First-principles data

Task: estimate the HSE06 result for a (10-10) slab of trigonal ZnPt2Ge2 in P-3m1, No. 164 (11.2 Å thick layer).
Answer: calculated band gap 0.00 eV

Q: What does HSE06 give for rhombohedral TiLi2TeO6 in R3, No. 146?
A: The calculated band gap is 4.63 eV.
Experimentally, TiLi2TeO6 (Pnn2) has a band gap of 3.67 eV.

Task: estimate the HSE06 result for a (100) slab of orthorhombic Ru5Nb2Ta in Pbam, No. 55 (5.4 Å thick layer).
Answer: calculated band gap 0.00 eV

Q: What does HSE06 give for a (100) slab of tetragonal Ta2TiGe2 in P4/mbm, No. 127 (10.1 Å thick layer)?
A: The calculated band gap is 0.00 eV.

Q: What does r²SCAN give for a (110) slab of double perovskite CaHe2ZrF6 (9.0 Å thick layer)?
A: The calculated band gap is 5.62 eV.

Q: What does HSE06 give for a (110) slab of tetragonal Pt4Rh4Mo in I4/mmm, No. 139 (11.5 Å thick layer)?
A: The calculated band gap is 0.00 eV.

Q: What does r2SCAN+SOC give for a (110) slab of monoclinic Ag2Ca3Ba2 in C2/m, No. 12 (4.2 Å thick layer)?
A: The calculated band gap is 0.00 eV.

Q: What does HSE12 give for Ta2Mn3Ni in R-3m?
A: The calculated band gap is 0.00 eV.

Q: What does r2SCAN+SOC give for a (10-10) slab of trigonal Nb5Ta4 in P-3m1, No. 164 (8.0 Å thick layer)?
A: The calculated band gap is 0.00 eV.

Task: estimate the HSE06 result for a (100) slab of tetragonal TiZr2Si2 in P4/mbm, No. 127 (3.4 Å thick layer).
Answer: calculated band gap 0.00 eV

Q: What does PBEsol+DMFT give for tetragonal AlCo8B3 in P422, No. 89?
A: The calculated band gap is 0.00 eV.

Task: estimate the HISS result for a (100) slab of orthorhombic Rh3W in Pmmn, No. 59 (8.6 Å thick layer).
Answer: calculated band gap 0.00 eV